Computed values

Task: estimate the PBE+D3 result for (S2Cl3)2(SO4) [C2].
Answer: formation energy -0.47 eV per atom

Task: estimate the r²SCAN result for fluorite-type PtAl2 [Fm-3m].
Answer: bulk modulus 143 GPa

Task: estimate the HSE result for Ga11Hg7Ge7P25 [P1, triclinic].
Answer: computed band gap 1.28 eV

Task: estimate the GGA-PBE result for Co4Fe3La2 [R-3m, rhombohedral].
Answer: formation energy 0.03 eV per atom

Task: estimate the DD-r2SCANH with spin-orbit coupling result for Sr2TeS [R-3m].
Answer: excess of the least direct gap over the band gap by DD-r2SCANH 0.85 eV

Q: What does r²SCAN give for GdFeO3 (gadolinium orthoferrite) [Pnma, orthorhombic]?
A: The net magnetic moment is 0.00 μB per atom.
In the lab, GdFeO3 (Pnma) shows a saturation moment per atom of 0.0098 μB (orthoferrite, in a saturating field, weak ferromagnetic moment of canted antiferromagnet).

Task: estimate the r²SCAN result for NpAsS [P21/m, monoclinic].
Answer: formation energy -1.65 eV per atom

Q: What does GGA-PBE give for Co2TbGe2 [I4/mmm, tetragonal] (remark: 4f moments left out)?
A: The net magnetic moment is 0.00 μB per atom.

Task: estimate the GGA-PBE result for Cr2NaO4 [C2/m, monoclinic].
Answer: computed band gap 0.00 eV

Task: estimate the GGA-PBE result for Ta2Ti3Mg2O13 [Pm, monoclinic] (without spin polarization).
Answer: volume 12.3 Å³ per atom

Task: estimate the r2SCAN+rVV10 result for PdMgBr6 [R-3, rhombohedral].
Answer: net magnetic moment 0.00 μB per atom

Task: estimate the r2SCAN+U result for RbMnCl3 [Imma].
Answer: computed band gap 4.60 eV

Task: estimate the GGA-PBE result for KBF4 (potassium tetrafluoroborate) [Cc, monoclinic].
Answer: density 2.10 g/cm³, energy above competing phases 6 meV/atom and cohesive energy 4.98 eV/atom
Experiment gives KBF4 (orthorhombic, Pnma) a density of 2.505 g/cm³ (298 K).

Q: What does r2SCAN+rVV10 give for InCuGeSe4 [I-4, tetragonal]?
A: The shear modulus is 20 GPa and the Young's modulus is 52 GPa.

Q: What does r²SCAN give for CsCr3O8 [P-3]?
A: The volume is 16.3 Å³ per atom.
In the lab, CsCr3O8 (Pnma) shows a volume of 15.12 Å³/atom (diffraction).

Q: What does GGA-PBE give for ScY2P3 [P-3m1, trigonal]?
A: The density is 4.08 g/cm³, the energy above competing phases is 16 meV/atom, the cohesive energy is 5.43 eV/atom and the states at Fermi level is 0.11 per eV per atom.

Task: estimate the PET-OMat, harmonic (on a structure that the potential relaxed and DFT didn't) result for Fe2TiSc3Si4 [Cm, monoclinic].
Answer: lowest optical phonon at Γ (negative if imaginary) by a learned potential 128 cm⁻¹, highest phonon at Γ without the LO shift by a learned potential 445 cm⁻¹, lowest phonon among the waves that double the cell (negative if imaginary) by a learned potential 70 cm⁻¹, most imaginary phonon (negative, or 0 if there is none) by a learned potential 0 cm⁻¹, top of the phonon spectrum by a learned potential 445 cm⁻¹ and mean phonon frequency by a learned potential 252 cm⁻¹

Q: What does GGA-PBE give for Ho2O3 (holmium oxide) [C2/m, monoclinic]?
A: The volume is 13.8 Å³ per atom.
In the lab, Ho2O3 (Ia-3) shows a volume of 14.80 Å³/atom (diffraction).

Task: estimate the r2SCAN+U result for NiCr3O6 [P1].
Answer: formation energy -2.03 eV per atom

Q: What does r2SCAN+U give for SrMnTeO6 [P312]?
A: The formation energy is -2.06 eV per atom.

Task: estimate the r2SCAN+rVV10 result for K2ZnI4 (potassium tetraiodozincate) [Cmcm, orthorhombic].
Answer: density 3.54 g/cm³, energy above competing phases 55 meV/atom and cohesive energy 2.55 eV/atom

Q: What does r2SCAN+rVV10 give for RuNiF6 [R-3, rhombohedral]?
A: The density is 4.91 g/cm³, the energy above competing phases is -40 meV/atom and the cohesive energy is 4.23 eV/atom.

Task: estimate the TASK result for B2O3 (boron oxide) [Cc, monoclinic].
Answer: computed excess of the least direct gap over the band gap in TASK 0.09 eV

Q: What does r²SCAN give for RhSe [P63/mmc, hexagonal]?
A: The density is 8.91 g/cm³, the energy above competing phases is 132 meV/atom, the cohesive energy is 4.28 eV/atom and the states at Fermi level is 0.65 per eV per atom.